{"formula": "AgNiPt2Si4", "sg": "Pm, monoclinic", "xc": "PBE", "average volume per atom [A^3/atom]": 15.1}
{"formula": "MnO6Sr2Ti", "sg": "P4/mmm, tetragonal", "case": "at 4 GPa", "xc": "PBEsol", "remark": "not the ground state", "average volume per atom [A^3/atom]": 11.1}
{"formula": "CoNb", "sg": "Pm-3m, cubic", "case": "+1% uniaxial strain along [111]", "xc": "PBEsol", "average volume per atom [A^3/atom]": 14.0}
{"formula": "LaO3Sc", "sg": "R-3c, rhombohedral", "case": "at 2 GPa", "xc": "LDA", "average volume per atom [A^3/atom]": 12.6, "measured": "LaO3Sc (Pnma) at ambient pressure: volume = 13.31 Å³/atom (diffraction)"}